Simulation summary

| formula | symmetry | case | functional | remark | result | experimental value |
|---|---|---|---|---|---|---|
| IrCu₂Al | F4̄3m | - | MACE-MPA-0 (machine-learned potential) | - | formation energy per atom -0.32 eV per atom | - |
| Cd5PbSSe5 | R3 | on the lattice of Cd5HgSSe5 | r2SCAN | - | average distance from each atom to its closest neighbor 2.609 Å; average Pb-site bond length (4 nearest neighbors) 2.880 Å | - |
| Ti₂ZnAl₃ | P6₃/mmc | in the Sc₂ZnAl₃ lattice | r2SCAN+D3(BJ)-ATM+SOC | - | electronic DOS in a window of about ±0.4 eV centered on the Fermi energy 0.654 states/eV per atom | - |
| Rb₂NaIrCl₆ | Fm3̄m | - | DD-r2SCANH | - | calculated energy band gap 4.96 eV | - |
| BaPtCu | P-6m2 | - | BLYP | - | formation energy per atom -0.73 eV per atom | - |
| LiGaCl₄ | I4̄ | - | PBEsol | - | frequency of the lowest Γ-point optical mode (negative values denote imaginary frequencies) 51.20 cm⁻¹ | - |
| LaRh | P2₁/m | - | HSE06 | - | cell volume per atom 23.5 Å^3/atom | - |
| Ba₆Se₃TeS₂ | C2/m | - | WC | - | mh* (harmonic average over directions) 0.427 m_e | - |
| WTi3C4 | Pmm2 | - | HISS | - | cell volume per atom 10.5 Å^3/atom | - |
| Li2HgSiSe3Te | Cm | - | PBEsol | - | bulk modulus 35 GPa | - |
| CuCrSe₂ | R3m | - | HSE12s | - | cell volume per atom 19.5 Å^3/atom | volume 18.89 Å³/atom (diffraction) |
| Sr₄CdCuP₂As₂ | Pm | - | PBEsol | - | θD from the mean sound velocity 167.2 K | - |
| CdIn4P4Se | R3m | - | mBEEF | - | mh* (harmonic average over directions) 0.211 m_e | - |
| 3R-MoSe₂ | - | uniaxial strain ε = +1.5% along [11̄00] | GFN1-xTB (tight binding) | - | strain energy 1.609 meV atom⁻¹; applied uniaxial stress (σ > 0 for tension) 1.679 GPa | - |
| SnS2 | Fd-3m | - | PBEsol | - | frequency of the lowest Γ-point optical mode (negative values denote imaginary frequencies) 57.51 cm⁻¹; isotropic average of the lattice thermal conductivity tensor at 300 K 6.192 W m⁻¹ K⁻¹; average κL at 300 K (isotopically pure) 6.298 W m⁻¹ K⁻¹ | SnS2 (P-3m1): thermal conductivity 3.45 W/(m K) (nanostructure, 16 nm, in the basal plane, 295 K, microfabricated thermoelectric measurement platform) |
| ScInAl₂N₄ | P4̄m2 | 2.5 GPa | PBEsol | - | calculated energy band gap 1.96 eV | - |
| Y3Au2In | P4/mmm | -2% biaxial strain in the (100) plane | PBEsol | - | frequency of the lowest Γ-point optical mode (negative values denote imaginary frequencies) 48.24 cm⁻¹ | - |
| InGaAlSb₂As | Cc | - | HSE06 | - | frequency of the highest optical mode at Γ in the computed cell 334.7 cm⁻¹; energy of mixing ΔE_mix (reference states: InGaAlAs₃ and InGaAlSb₃, both in space group Cc) 9.624 meV atom⁻¹ | - |
| omega-Zr | - | - | SevenNet-0 (machine-learned potential) | - | cell volume per atom 23.2 Å^3/atom | Zr (Im-3m): volume 23.72 Å³/atom (diffraction) |
| MgZrIrAl | F4̄3m | - | HSE06 | - | calculated energy band gap 1.46 eV | - |
| Ti₄Ta₄SiGe₃ | Amm2 | in the Zr₄Ta₄SiGe₃ lattice | PBEsol | - | average distance from each atom to its closest neighbor 2.732 Å; average Ti-site bond length (5 nearest neighbors) 2.756 Å | - |
| Ni₂CuAl₃ | P3̄m1 | - | EAM (force field) | - | frequency of the lowest Γ-point optical mode (negative values denote imaginary frequencies) 92.77 cm⁻¹ | - |
| MoRhAg | Imm2 | - | PBEsol | - | electronic DOS in a window of about ±0.2 eV centered on the Fermi energy 0.686 states/eV per atom; mean magnitude of the group velocity on the Fermi surface 3.970 10⁵ m/s; isotropic shear modulus μ (Hill approximation) 101.3 GPa; E_Hill 264.9 GPa; isotropically averaged Drude plasma energy 4.795 eV; orientationally averaged ρλ figure of merit 10.25 10⁻¹⁶ Ω m² | - |
| FeScF₆ | R3̄ | in the FeAuF₆ lattice | r2SCANh | - | net magnetic moment μ 0.62 μB per atom | - |
| CaSnTe₂ | C2/m | - | r2SCAN | - | cell volume per atom 32.6 Å^3/atom | - |
| Ti2RuAl | Immm | - | MS0 | - | calculated energy band gap 0.00 eV | - |
| Tl₃TaTe₄ | I4̄3m | - | PET-OMat-S (machine-learned potential) | without LO-TO splitting | maximum zone-center phonon frequency (no LO-TO splitting) 210 cm⁻¹ | - |
| HgZnTe₂ | I4̄2d | - | LDA | doubtful: the result may owe much to the strain of another method's geometry | calculated energy band gap 0.00 eV | - |
| Y2AlInO6 | P21/c | on the lattice of Sc2AlInO6 | HSE06 | - | calculated energy band gap 6.76 eV | - |
| Rb₂PbZnF₆ | Fm3̄m | - | LDA | - | mh* (harmonic average over directions) 0.839 m_e | - |
| ZrPtS₄ | Cm | - | r2SCAN | - | calculated energy band gap 0.00 eV | - |
| CaTaIr | P4/nmm | - | PBEsol | - | elastic tensor component C33 96.51 GPa; elastic tensor component C44 30.10 GPa; isotropically averaged Drude plasma energy 3.963 eV; ωp (basal plane) 4.654 eV; intraband plasma frequency ωp (E ∥ c) 1.948 eV; orientationally averaged ρλ figure of merit 15.26 10⁻¹⁶ Ω m² | - |